Volume: theory against experiment

RbCuNpS3 (Cmcm)
- experiment: 24.26 Å³/atom (100 K, diffraction)
- calculated, DFT-r2SCAN: 25.03 Å³/atom
- calculated, DFT-PBEsol: 23.62 Å³/atom
- calculated, MACE-MPA-0 (machine-learned potential): 25.59 Å³/atom

SrMg2 (P63/mmc)
- experiment: 31.40 Å³/atom (diffraction)
- calculated, DFT (LDA): 29.06 Å³/atom
- calculated, MACE-MPA-0 (machine-learned potential): 31.49 Å³/atom

C5H4OS3 (P21/c)
- experiment: 12.87 Å³/atom (294 K, diffraction)
- calculated, r²SCAN+rVV10: 12.07 Å³/atom

CaAg (Cmcm)
- experiment: 27.05 Å³/atom (diffraction)
- experiment: 27.22 Å³/atom (diffraction)
- calculated, DFT-HSE06: 27.77 Å³/atom
- calculated, DFT-PBE: 27.41 Å³/atom
- calculated, DFT-PBEsol: 25.86 Å³/atom